rev-vdW-DF2 predicts that CuWNbTi in Pmmm has a N(E) within ~0.2 eV of E$_{F}$ of 0.865 states/eV per atom and a mean Fermi speed of 3.787 10⁵ m/s.
DFT-PBEsol predicts that Rh$_{7}$W in Fm$\bar{3}$m has a Hill-averaged Poisson ratio of 0.258, a longitudinal acoustic velocity (polycrystalline average) of 6.302 km s⁻¹, a speed of sound (shear waves, polycrystal) of 3.601 km s⁻¹ and a θ$_{D}$ from the mean sound velocity of 497.9 K.
DFT-PBEsol gives CsRbLi2SnSe4 in P2 a hole conductivity effective mass (directional harmonic mean) of 1.143 m₀, a G$_{VRH}$ of 8.52 GPa, a Hill-averaged Young's modulus of 21.52 GPa, a Hill-averaged Poisson ratio of 0.263 and a longitudinal acoustic velocity (polycrystalline average) of 2.538 km s⁻¹.
SevenNet-0 (machine-learned potential) gives Ag$_{2}$SrS$_{2}$ in P$\bar{3}$m1 a c$_{44}$ of 17.95 GPa, a Hill-averaged Poisson ratio of 0.347, a longitudinal acoustic velocity (polycrystalline average) of 3.904 km s⁻¹, a speed of sound (shear waves, polycrystal) of 1.891 km s⁻¹ and a θ$_{D}$ from the mean sound velocity of 223.1 K.
DFT-r2SCAN predicts that SnPb$_{3}$O$_{6}$ in R$\bar{3}$ has an average electron effective mass of 2.38 m₀.
MACE-MPA-0 (machine-learned potential) gives TaHf$_{3}$N$_{4}$ in Pmm2 (+2.25% axial strain along [100] at fixed cross-section) a strain energy per atom of 8.645 meV/atom and a σ (uniaxial, tension positive) of 10.51 GPa.
mBEEF gives Ga$_{2}$Y$_{2}$ScN$_{5}$ in R3m (remark: doubtful) a hole conductivity effective mass (directional harmonic mean) of 0.682 m₀.
DFT-PBEsol gives GaCuPdIr in F$\bar{4}$3m (-2% (001) biaxial strain) a mean atomic volume of 13.2 A^3/atom.
WC predicts that half-Heusler PtScSb has a theoretical energy gap of 0.64 eV.
DFT-PBEsol gives Pb4HgTeSe4 in I4/m a c$_{33}$ of 121.3 GPa, a c$_{44}$ of 14.06 GPa, a Hill-averaged Poisson ratio of 0.357, a longitudinal acoustic velocity (polycrystalline average) of 2.931 km s⁻¹, a speed of sound (shear waves, polycrystal) of 1.381 km s⁻¹ and a θ$_{D}$ from the mean sound velocity of 151.9 K.
DFT-HSE06 gives L21 AlFeCo$_{2}$ (ε_[001] = -1.2%, uniaxial) a theoretical energy gap of 0.00 eV.
rVV10 gives ScCsS$_{2}$ in P6$_{3}$/mmc a mean atomic volume of 26.0 A^3/atom.
DFT-PBEsol predicts that Al$_{3}$BP$_{4}$ in Amm2 has a formation enthalpy of -0.35 eV per atom.
PET-OMat-S (machine-learned potential) gives copper germanium sulfide in Cmc2$_{1}$ a B$_{0}$ of 73 GPa.
HISS+SOC gives BiMg$_{2}$K$_{3}$O$_{6}$ in C2/m a theoretical energy gap of 4.72 eV.
DFT-PBEsol predicts that K2PbSTe in P21/m has a static dielectric constant ε$_{0}$ of 10.1.
DFT-PBEsol predicts that Hg$_{3}$CdBeS$_{5}$ in R3m has a mean atomic volume of 22.9 A^3/atom.
PET-OMAD-S (machine-learned potential) gives In$_{2}$CaBaN$_{2}$ in Imma (remark: without LO-TO splitting) a maximum zone-center phonon frequency (no LO-TO splitting) of 591 1/cm.
B3PW91 predicts that PtSr$_{2}$H$_{4}$ in I4/mmm has a theoretical direct band gap of 2.332 eV.
r2SCAN+rVV10 predicts that TiAg$_{4}$Te$_{4}$ in I$\bar{4}$2m (-3% (110) biaxial strain) has a strain energy per atom of 12.03 meV/atom and a mean biaxial stress (tension positive) of -2.309 GPa.
DFT-r2SCAN gives Zn$_{2}$Pd$_{3}$Nb in P4/mmm a ρλ along the c-axis of 14.06 10⁻¹⁶ Ω m².
PET-OMat-S (machine-learned potential) gives CoRuLaB$_{2}$ in I$\bar{4}$m2 (remark: without LO-TO splitting) a maximum zone-center phonon frequency (no LO-TO splitting) of 629 1/cm.
DSH gives ScY$_{3}$O$_{6}$ in R$\bar{3}$ a theoretical energy gap of 7.56 eV.
MACE-MPA-0+D3(BJ) (machine-learned potential) gives Ga$_{2}$In$_{3}$P$_{2}$Sb$_{3}$ in R3m a c$_{44}$ of 14.82 GPa, a Hill-averaged Poisson ratio of 0.343, an empirical-model Hv of 2.715 GPa, a longitudinal acoustic velocity (polycrystalline average) of 3.776 km s⁻¹, a speed of sound (shear waves, polycrystal) of 1.844 km s⁻¹ and a θ$_{D}$ from the mean sound velocity of 201.6 K.
optB88-vdW gives Cu$_{2}$AgKBr$_{4}$ in I222 a formation enthalpy of -0.87 eV per atom.
DFT-HSE06 predicts that BaGeN$_{2}$ in P4/nmm has a N(E) within ~0.2 eV of E$_{F}$ of 0.130 states/eV per atom, a c$_{11}$ of 157.5 GPa, a c$_{12}$ of 173.0 GPa, a c$_{13}$ of 60.02 GPa, a c$_{33}$ of 150.7 GPa and a c$_{44}$ of 36.41 GPa.
DFT-HSE06 predicts that Zn$_{6}$HgCdTe$_{8}$ in P3m1 has a theoretical energy gap of 1.30 eV.
DFT-PBEsol gives GaScMgS$_{4}$ in Imma a hole conductivity effective mass (directional harmonic mean) of 0.425 m₀, a G$_{VRH}$ of 36.21 GPa, a Hill-averaged Young's modulus of 94.50 GPa, a Hill-averaged Poisson ratio of 0.305 and a longitudinal acoustic velocity (polycrystalline average) of 6.350 km s⁻¹.
GW (G0W0 from r2SCAN) predicts that Al$_{3}$Ga$_{2}$N$_{5}$ in R3m (-2.4% (0001) biaxial strain) has a theoretical energy gap of 4.24 eV. In experiments on Al3Ga2N5 (alloy, P63mc), the band gap is 5.0 eV (film, 10 K, band-edge photoluminescence peak).
DFT-r2SCAN gives InScY$_{2}$N$_{4}$ in Cmmm an average electron effective mass of 0.31 m₀.
DFT (LDA) gives SnCdGePAs in P1 a mean atomic volume of 22.9 A^3/atom.
rev-vdW-DF2 predicts that Ba$_{2}$N$_{2}$F in C2/c (-2% (001) biaxial strain) has a N(E) within ~0.2 eV of E$_{F}$ of 0.343 states/eV per atom.